InF3 (R-3c, rhombohedral) by r²SCAN0 → lattice constant a 5.431 Å, lattice constant c 14.372 Å [measured: a = 5.41, c = 14.377 Å (diffraction)]
chalcopyrite CdSnAs2 by optB86b-vdW → formation energy -0.1 eV per atom [measured: formation enthalpy = -60.7 kJ/mol]